* Pd12Tl4B (Cmmm, No. 65): DFT (r2SCAN) cell volume per atom 16.1 A^3/atom
* La4Si4O13 (010) (P-1, No. 2): DFT (r2SCAN) surface energy σ 0.80 J/m²
* LaBiGa2O6 (Cmc2_1, No. 36): DD-RSH-CAM with spin-orbit coupling computed band gap 4.57 eV
* BeZnP4 (P4_3, No. 78): DFT (r2SCAN) net magnetization 0.00 μB/atom
* Li2Si2O5 (P2/c): DFT (r2SCAN) cell volume per atom 11.6 A^3/atom; vs measured: Li2Si2O5 (Ccc2): volume 11.23 Å³/atom (293 K, diffraction)
* GdGaAl22Ge6O48 (P1, No. 1): DFT (r2SCAN) formation energy -2.92 eV atom⁻¹
* InGaSeS (R3m, No. 160): r2SCAN+rVV10 cell volume per atom 25.4 A^3/atom
* Co2NS4 (010) (Pca2_1, No. 29): r2SCAN+rVV10 electron work function 4.86 eV